Calculated properties

TaNbN in Cm, C substituting for N (site 2 of 2), 16.7% C; PBEsol (remark: doubtful: the average over energy may be far from the value at the Fermi level itself, and can even change the other way); near-Fermi-level density of states (DOS, window half-width ≈ 0.4 eV) 0.356 states/eV per atom
BiRuO3 in R3c, neutral vacancy on the Ru sublattice (VRu), 30-atom cell; PBE (remark: doubtful); near-Fermi-level density of states (DOS, window half-width ≈ 0.4 eV) 0.643 states/eV per atom
tin triphosphide in R-3m, neutral P self-interstitial (P_i), 32-atom cell; RPBE+D3; near-Fermi-level density of states (DOS, window half-width ≈ 0.4 eV) 0.254 states/eV per atom
Hf4Ta2In5 in C2/c; PBE; near-Fermi-level density of states (DOS, window half-width ≈ 0.4 eV) 0.829 states/eV per atom; Ta6In5–Hf6In5 mixing energy (P63/mmc endmembers as reference) -27.95 meV per atom
NiCuAl2 in P4/mmm, Au-for-Cu substitution (AuCu), 25% Au; LDA (remark: doubtful: the average over energy may be far from the value at the Fermi level itself, and can even change the other way); near-Fermi-level density of states (DOS, window half-width ≈ 0.4 eV) 0.251 states/eV per atom
orthorhombic platinum silicide in Pnma; rev-vdW-DF2; near-Fermi-level density of states (DOS, window half-width ≈ 0.4 eV) 0.251 states/eV per atom
fcc nickel; PBE; near-Fermi-level density of states (DOS, window half-width ≈ 0.4 eV) 1.560 states/eV per atom; spin polarization near E_F -67.39 %; largest atomic spin magnetic moment 0.618 μ_B; Drude plasma energy ħω_p averaged over directions 6.932 eV; orientation-averaged ρλ product 4.181 10⁻¹⁶ Ω m² [experimental value: ordered moment = 0.62 μB (for Ni, neutron scattering), plasma energy = 4.9 eV; Ni (Fm-3m): product of resistivity and mean free path = 18.3 10⁻¹⁶ Ω m² (film, 295 K, by Fuchs' model, Fuchs-Sondheimer fit of resistivity against thickness)]
ordered NiGe0.5Si0.5 in P2_1/m; PBE; near-Fermi-level density of states (DOS, window half-width ≈ 0.4 eV) 0.316 states/eV per atom